Computed values

TiAu4 (I4/m) (biaxial ε_∥ = +2.4%, (110) plane) was studied in PET-OMAD-S (machine-learned potential), where its softest optical mode frequency at q = 0 (negative if unstable) equals 70.10 cm^-1.

Within GGA-PBEsol, Ti3TaC (Pm-3m) is found to have a softest optical mode frequency at q = 0 (negative if unstable) of 159.6 cm^-1.

Cu2O (Pn-3m) (+1.5% uniaxial strain along [111]) was studied in r2SCAN meta-GGA, where its lattice parameter a equals 4.247 Å, its ρ_calc equals 6.206 g/cm3, its mean nearest-neighbor separation equals 1.839 Å, its shortest Cu–neighbor distance in the first coordination shell equals 1.838 Å, its longest Cu bond length in the first coordination shell equals 1.841 Å and its average lateral strain equals -0.723 %. In the lab, unstrained Cu2O (Pn-3m) shows a density of 6 g/cm³ (293 to 298 K). In the lab, unstrained Cu2O (cuprite, Pn-3m) shows a = 4.27 Å.

Ca2AuAg (Fm-3m) was studied in GGA-PBEsol, where its enthalpy of formation equals -0.5 eV per atom.

Within r2SCAN meta-GGA, two-layer pseudowollastonite (calcium metasilicate) (biaxial ε_∥ = -1%, (001) plane) is found to have a volume of 13 Å^3/atom. When unstrained CaSiO3 (C2/c) is measured, the volume is 13.27 Å³/atom (diffraction).

Ti2AgCu (P4mm) was studied in r2SCAN meta-GGA, where its volume equals 15 Å^3/atom.

RbCrSe2 (I-4m2) was studied in GGA-PBEsol, where its ρ_calc equals 4.549 g/cm3, its mean nearest-neighbor separation equals 2.660 Å, its lattice parameter a equals 4.025 Å, its c equals 13.31 Å and its mean Cr-site bond distance (CN = 4) equals 2.373 Å.

Lu4N2O3 (C2/m) was studied in r2SCAN meta-GGA, where its average electronic part of the relative permittivity equals 5.048 and its orientationally averaged refractive index in the long-wavelength limit equals 2.247.

Within PET-OMAD-S (machine-learned potential), CrB-type vanadium monoboride (Cmcm) (biaxial ε_∥ = +1.2%, (100) plane) is found to have a softest optical mode frequency at q = 0 (negative if unstable) of 277.1 cm^-1.

Within r2SCAN meta-GGA, TiVC (Cm) is found to have a ρ_calc of 5.176 g/cm3, a mean nearest-neighbor separation of 2.045 Å, a lattice parameter a of 5.083 Å, a b-axis length of 8.892 Å, a c of 4.719 Å and a ∠(a, c) of the conventional cell of 90.34 degrees.

Within DFT-LDA, Au3NbSe2STe (Cm) is found to have a volume of 26 Å^3/atom.

Within r2SCAN meta-GGA, Pb3ZnSTe3 (Amm2) (remark: without LO-TO splitting) is found to have a maximum zone-center phonon frequency (no LO-TO splitting) of 211 cm^-1.

Within GGA-PBEsol, CdAlSbSe (R3m) is found to have an incompressibility of 52 GPa.

VMo2CrO6 (R3) (at 8 GPa) was studied in r2SCAN+rVV10, where its D(E) averaged from about 0.2 eV below to about 0.2 eV above E_F equals 0.416 states/eV per atom.

Hg2SeTe (R3m) (at the lattice parameters of Cd2SeTe) was studied in r2SCAN meta-GGA, where its mean nearest-neighbor separation equals 2.721 Å and its mean Hg-site bond distance (CN = 4) equals 2.750 Å.

Within GGA-PBEsol, MgZr3Cu2NiAl2 (Amm2) is found to have a resistivity ρ at 300 K of 74 micro-ohm cm.